DFT results

formula	symmetry	case	theory	result	expt.
ordered Ti0.25Zr0.75	Pmm2	-	PBEsol	E_form 0.0 eV/atom	-
Al3As2P	P6_3mc	-	LDA	conduction-band effective mass 0.37 m0	-
Pt	Fm-3m	+1% uniaxial strain along [111]	SCAN+rVV10	mean density of states in a window of roughly ±0.2 eV centred on E_F 1.607 states/eV per atom; average Fermi velocity 4.700 10⁵ m/s; free-carrier plasma energy averaged over all directions 9.390 eV; free-carrier plasma energy in the ab plane 9.505 eV; intraband plasma energy for polarisation parallel to the c axis 9.154 eV; mean ρ_0 × λ over crystal directions 3.457 10⁻¹⁶ Ω m²	unstrained Pt (Fm-3m): plasma energy 5.15 eV (Drude fit by eye to infrared optical constants)
Ag2Ga2GeO6	C2/m	9 GPa	PBEsol	softest optical mode frequency at q = 0 (negative if unstable) 50.65 cm⁻¹	-
CdCu2In2S2Se3	Cm	-	evGW0@r2SCAN	calculated E_g (direct) 0.430 eV	-
GaMgRu	Pmmm	-	r2SCAN+rVV10	mean density of states in a window of roughly ±0.2 eV centred on E_F 0.563 states/eV per atom; average Fermi velocity 4.775 10⁵ m/s	-
SbGaF6	R-3	-	WC	softest optical mode frequency at q = 0 (negative if unstable) 115.4 cm⁻¹	-
Sm2ZnAl	Cmmm	-	PBEsol	calculated E_g 0.0 eV	-